Calculated properties

| Compound | Symmetry | Case | observed | Functional | V/N [Å3/atom] |
|---|---|---|---|---|---|
| Pd$_3$V | Fmmm, no. 69 | under biaxial strain of +2% in the (001) plane | unstrained Pd3V (I4/mmm): volume = 14.34 Å³/atom (diffraction) | MEAM (force field) | 14.7 |
| Ti3Ir | Immm | - | Ti3Ir (Pm-3n): volume = 15.64 Å³/atom (diffraction) | HSE06 | 15.5 |
| AuLa$_2$LiO$_2$S$_2$ | P$\bar{4}$m2, no. 115 | - | - | HSE12s | 17.9 |
| Ni$_6$Pd$_2$Pt | C2/m, no. 12 | - | - | PBEsol | 12.0 |